Simulation summary

Crystal & Symmetry & Method & Remark & Result & measured \\
\hline
Li2HgSiO4 & Pmn21 & r²SCAN & - & E_f -2.1 eV/atom & - \\
intermetallic Ba3CuZn3 & No. 44 & r2SCAN+rVV10 & - & E_f -0.1 eV/atom & - \\
ZnAl2Se2S2 & No. 5 & r2SCAN+rVV10 & - & G 30 GPa; Young's modulus of elasticity 75 GPa & - \\
BaLa2In2O7 & P42/mnm & r²SCAN & - & E_f -2.8 eV/atom & - \\
Mn6Co6Ga3Ge & R-3m & r²SCAN & the magnetic order is undecided & total magnetic moment per atom 0.7 Bohr magnetons per atom & - \\
cadmium beryllium oxide CdBeO2 & No. 122 & G₀W₀@r2SCAN, before the exciton & - & calculated QP gap Eg (G₀W₀, no e–h interaction) 3.43 eV & - \\
(0001) Sb4Te3 surface & No. 166 & r2SCAN+D4 & - & surface energy σ 0.2 J/m^2 & - \\
La2B4O9 & No. 2 & r²SCAN & - & G 75 GPa; Young's modulus of elasticity 192 GPa & - \\
potassium silver titanium fluoride K24Ag7TiF48 & No. 2 & r²SCAN & - & E_f -2.5 eV/atom & - \\
BaGa2SiS6 & No. 1 & HSE06+D3 & - & calculated band gap Eg 3.6 eV & BaGa2SiS6 (alloy, R3): band gap = 3.75 eV \\
Ac2InTe & Cmcm & r²SCAN & - & cell volume per atom 37 Å^3/atom & - \\
Ba5Nb5O17 & Immm & r²SCAN & - & G 60 GPa; Young's modulus of elasticity 151 GPa & - \\